With HSEsol, we obtain for TiPd5Si4 (space group P4/mmm, No. 123) a net magnetization of 0.12 μB per atom.

With DFT-r2SCAN, we obtain for Zn3CdAl2P2N8 (space group P1, No. 1) a minimum optical phonon frequency ω_min at the Γ point (imaginary modes negative) of 110.5 cm⁻¹.

Calculations on cubic perovskite KZnF3 (at 5 gigapascals) with TPSS yield an atomic volume of 13.0 Å³/atom. In experiments on KZnF3 (Pm-3m) at ambient pressure, the volume is 13.29 Å³/atom (diffraction).

With DD-RSH-CAM+SOC, we obtain for Cs2VOF5 (space group I4mm) a calculated lowest direct bandgap of 8.682 eV.